DFT results

BaCaTi2O6 [P4/mmm]
functional: PBE
calculated lowest direct bandgap: 2.145 eV

SrMgCl4 [Cmc21]
functional: PBE
calculated lowest direct bandgap: 4.945 eV

tetragonal Sr3Ti2ZrO9 [P4/mmm], at 8 GPa
functional: revPBE+U
calculated lowest direct bandgap: 2.482 eV

rhombohedral Ge2SnTiO6 [R3m]
functional: GW (G0W0@PBEsol)
calculated lowest direct bandgap: 3.457 eV

orthorhombic W3MoS8 [Pmm2]
functional: HSE06@PBE
calculated lowest direct bandgap: 1.978 eV
experiment: Mo0.25W0.75S2 (alloy, P63/mmc): optical gap = 1.9 eV (1 layer, reflectance contrast at room temperature)

RbNaTa2O6 [P4/mmm]
functional: HSE06@PBE
calculated lowest direct bandgap: 4.082 eV

orthorhombic hafnium orthosilicate [Cmmm], in the unit cell of TiSiO4
functional: HSE06
calculated lowest direct bandgap: 3.349 eV

monoclinic Pb2Hg2Se3Te [Pm]
functional: HSEsol
calculated lowest direct bandgap: 1.230 eV

orthorhombic aluminium tantalate [Cmmm]
functional: HSE06
calculated lowest direct bandgap: 3.427 eV

layered LiCoO2 [R-3m], +4.5% uniaxial strain along [0001], other dimensions held
functional: GLLB-SC
calculated lowest direct bandgap: 2.589 eV

orthorhombic YAgSTe [Pmm2]
functional: GW (G0W0@PBEsol)
calculated lowest direct bandgap: 1.302 eV

monoclinic GeSiN2O [P2_1], ε_biax = -3% in the (100) plane
functional: HSE06@PBE
calculated lowest direct bandgap: 5.505 eV